Calculated properties

With revPBE, we obtain for platinum (Pt) (under 12 GPa) a density of states within about 0.2 eV of the Fermi level of 1.712 states/eV per atom and a mean Fermi velocity of 4.483 10⁵ m/s.
Calculations on ZnLa (#221) with CHGNet 0.3.0 (machine-learned potential) yield a volume of 26.5 Å³ per atom. Experimentally, ZnLa (Pm-3m) has a volume of 26.37 Å³/atom (diffraction).
With MACE-MPA-0+D3(BJ) (machine-learned potential), we obtain for Al3In3AsSb5 (#25) a formation energy of -0.09 eV per atom.
With PBE, we obtain for Cd6S3Se2Te (#156) (-1.5% (0001) biaxial strain) a calculated band gap of 0.00 eV.
With SevenNet-l3i5 (machine-learned potential), we obtain for Cd3Hg3STe5 (#47) (under 6 GPa) a volume of 25.3 Å³ per atom.
Calculations on ZnMg2O3 (#164) ([0001] axis strained uniaxially by +1%) with PBE yield a mean transverse strain of -0.192 %.
With r2SCAN, we obtain for ZrTiSi4 (Amm2) a density of states at the Fermi level of 0.184 states/eV per atom.
With PBE, we obtain for Al5Ni (#123) a lattice constant a of 2.819 Å, a lattice constant c of 11.34 Å, a density of 3.568 g/cm³ and a mean distance to the nearest neighbour of 2.665 Å.
Calculations on a sheet of SnS2 with PBE yield a mean in-plane Young's modulus of the sheet of 65.43 N/m.
With HSE06, we obtain for FeIn2S4 (Fd-3m) (+3.6% uniaxial strain along [001], other dimensions held) a largest spin moment on one atom of 3.405 μB.
Calculations on ordered Ta0.5Nb0.5P (#187) (+1.5% (0001) biaxial strain) with PET-OMat-S (machine-learned potential) yield a volume of 16.4 Å³ per atom.
With PBEsol, we obtain for Nb2RuCo (P4/mmm) (remark: not the ground state; doubtful) a lattice constant c of 6.516 Å.